SevenNet-l3i5 (machine-learned potential) gives LiBGeO₄ (1 0 0) in #82 (6.8-Å-thick slab) a γ_surf of 1.3 J/m2.

DFT (r2SCAN) gives a S atom occupying a Sb lattice site in SrCuSb in #194 (substitution level 1/8) a lattice parameter a of 4.452 Å, a c-axis lattice parameter of 8.940 Å, an average distance from the impurity site to the 3 nearest atoms of 2.485 Å and a change in average atomic volume of -2.215 %.

DFT (r2SCAN) predicts that AuIn₄ in #68 has a lattice parameter a of 6.429 Å, a cell parameter along the b axis of 12.07 Å, a c-axis lattice parameter of 6.424 Å, a theoretical density of 8.745 g/cm3, an average nearest-neighbor distance of 2.860 Å and a shortest nearest-neighbor distance of 2.860 Å.

r2SCAN+rVV10 gives a 2D sheet of PbBrI in #160 (2L) a cleavage energy Ecl of 0.2 J/m2.

r2SCAN+D3(BJ) predicts that a 2D sheet of SbGaSe₂Te in #8 (1L) has a cleavage energy Ecl of 0.3 J/m2.

MACE-MPA-0+D3(BJ) (machine-learned potential) predicts that a 2D sheet of GeCrTe₃ in #148 (1L) has a cleavage energy Ecl of 0.5 J/m2.

HSE06@PBE gives the (11-20) surface of wurtzite GaAs in P63mc (8.0 Å film) a theoretical direct gap Eg,dir of 2.179 eV. In experiments on bulk GaAs (F-43m), the band gap is 1.42 eV (300 K, bulk).

DFT (r2SCAN) predicts that a neutral Se-on-Fe antisite in marcasite-type FeSe2 in Pnnm (24-atom cell) has a theoretical occupied-unoccupied gap of 0.000 eV.

rev-vdW-DF2 gives a neutral Mo vacancy in TaMoS3Te in P3m1 (24-atom cell) a density of electronic states g(E) within roughly 0.4 eV on either side of the Fermi level of 0.791 states/eV per atom.

PBE+D3(BJ) gives Li₂Sr₂CTe (1 0 0) in #31 (4.1-Å-thick slab) an ionization potential of 1.3 eV.

DFT-PBE gives a neutral Hf-on-Ti antisite in HfTiC2 in R-3m (28-atom cell, from the pure elements) a formation enthalpy of -0.1 eV.

PBE+D3(BJ) gives Si₂GeN₄ (0 1 0) in #11 (4.4-Å-thick slab) an ionization potential of 5.9 eV.

r2SCAN+D3(BJ) predicts that neutral antisite Sb on the Ga sublattice in GaAl₂As₂Sb in #156 (24-atom simulation cell) has a theoretical occupied-unoccupied gap of 0.000 eV.

DFT (LDA) predicts that bcc In (1 1 0) (10.5-Å-thick slab) has an E_vac − EF of 4.1 eV. Experimentally, In (I4/mmm) has a work function of 4.09 eV (polycrystal, photoelectric effect).

DFT-PBE gives PtCu₂ in #71 a density of electronic states g(E) within roughly 0.4 eV on either side of the Fermi level of 0.481 states/eV per atom.

DFT (r2SCAN) gives Na₃BiO₄ in #121 an atomic volume of 17 Å³ per atom. In experiments on Na3BiO4 (P2/c), the volume is 13.08 Å³/atom (diffraction).

SevenNet-0 (machine-learned potential) predicts that Pb₂ZrTiO₆ in #107 has a ΔHf of -2.4 eV atom⁻¹.

DFT-PBEsol predicts that La₃YO₆ in #6 has an atomic volume of 15 Å³ per atom.

DFT-PBEsol predicts that Au₃Cd₂ in #12 has a ΔHf of -0.2 eV atom⁻¹.

DFT-PBEsol gives Hf2ZrTiO8 in P-42m a maximum zone-centre vibrational frequency of the computational cell of 730.2 1/cm.

DFT (LDA) gives LiIn (1 1 0) in #221 (14.2-Å-thick slab) a density of electronic states g(E) within roughly 0.2 eV on either side of the Fermi level of 0.305 states/eV per atom.

DFT (r2SCAN) predicts that the (001) surface of TiMoSi4 in P2/c (11.8 Å film) (remark: doubtful: it includes the strain energy of another functional's geometry) has a γ_surf of 1.8 J/m2.

PET-OMat-S+D3(BJ) (machine-learned potential) predicts that SnSi₂Ge₃N₈ in #6 has a longitudinal wave speed cL in a polycrystal of 7.182 km/s, a polycrystalline shear wave velocity of 3.732 km/s and a Debye temperature from elastic constants of 537.0 K.

DFT-PBEsol gives the (0001) surface of hcp Ag in P63/mmc (7.0 Å film) (remark: doubtful: the k-mesh, or the interpolation on it, may be too coarse) an E_vac − EF of 4.7 eV. In the lab, Ag (phase not stated) shows a work function of 4.1 eV (adjusted value, contact potential).

DFT-PBEsol predicts that Sc₃InGa₂N₆ in #8 has a theoretical bandgap of 1.3 eV.

DFT-PBE predicts that LiIn₂ (0001) in #164 (7.2-Å-thick slab) has an average nearest-neighbor distance of 3.094 Å, a film thickness t from the outermost nuclear positions of 4.847 Å and a shortest nearest-neighbor distance of 3.094 Å.

DFT (LDA) predicts that a neutral O vacancy in α-Ga2O3 in R-3c (40-atom cell, O-rich) (remark: doubtful: it includes the strain energy of another functional's geometry) has a formation enthalpy of 5.3 eV.

HSEsol gives the (110) surface of ScAlN2 in P4/mmm (10.7 Å film) an ionization potential of 4.3 eV.

HSE06@PBE predicts that zinc-blende GaP has a theoretical direct gap Eg,dir of 2.773 eV. Experimentally, it has a smallest direct gap of 2.9 eV.

GLLB-SC gives WMoS₃Te in #156 a theoretical largest eigenvalue gap in the neighborhood of the Fermi level of 0.829 eV and a theoretical occupied-unoccupied gap of 0.829 eV.

DFT (r2SCAN) gives Sr₂LaTaAs₄ (1 0 0) in #12 (21.4-Å-thick slab) (remark: doubtful) a density of electronic states g(E) within roughly 0.2 eV on either side of the Fermi level of 0.221 states/eV per atom.

DFT (r2SCAN) gives a (10-10) thin film of Ru (approximately 12 Å thick) an E_vac − EF of 4.8 eV.